DFT results

Q: What does PBEsol give for LaAg2 in Imma, #74?
A: The volume is 23 Å³/atom.

Task: estimate the PBE+U result for Rb3MnZn2F9 in P63/mmc, #194.
Answer: volume 16 Å³/atom

Task: estimate the PBE result for BaSrZr2O6 in Pmm2 (+0.75% biaxial strain in the (001) plane).
Answer: volume 15 Å³/atom

Task: estimate the GFN1-xTB (tight binding) result for ordered Sn0.25Si0.25Ge0.5 in P-4m2, #115 (+1% biaxial strain in the (001) plane).
Answer: volume 25 Å³/atom

Task: estimate the PET-OMAD-S+D3(BJ) (machine-learned potential) result for As3Sb in Pm, #6 (at 2 GPa).
Answer: volume 21 Å³/atom

Q: What does PBEsol give for hcp Lu?
A: The volume is 28 Å³/atom.
As measured, it has a volume of 29.50 Å³/atom (diffraction).

Q: What does revPBE+D3(BJ) give for AgBiSe2 in P4/mmm, #123?
A: The volume is 24 Å³/atom.
As measured, AgBiSe2 (R-3m) has a volume of 24.77 Å³/atom (diffraction).

Task: estimate the PBE result for Pb2ZrNbO6 in Pmm2, #25.
Answer: volume 14 Å³/atom

Q: What does PET-OMat-S (machine-learned potential) give for RhCu3 in Cmme, #67 (at 6 GPa)?
A: The volume is 12 Å³/atom.

Task: estimate the PBEsol result for L12 VRh3 (+0.8% uniaxial strain along [001]).
Answer: volume 13 Å³/atom
When unstrained VRh3 (Pm-3m) is measured, the volume is 13.66 Å³/atom (diffraction).

Q: What does PBEsol give for bct Sn in I4/mmm, #139?
A: The volume is 26 Å³/atom.
In experiments on it, the volume is 29.51 Å³/atom (diffraction).

Q: What does rev-vdW-DF2 give for HgBr in I4/mmm?
A: The volume is 31 Å³/atom.
When it is measured, the volume is 30.00 Å³/atom (diffraction).

Task: estimate the PBE+D3(BJ) result for NbReS2Se2 in P-6m2, #187.
Answer: volume 19 Å³/atom

Q: What does LDA give for In4Ga2P3As3 in Cm, #8?
A: The volume is 24 Å³/atom.

Q: What does PBE+D3(BJ) give for PbSnO2Se in I4mm, #107?
A: The volume is 18 Å³/atom.

Q: What does PBEsol give for Nb2MnFe in P4/mmm?
A: The volume is 14 Å³/atom.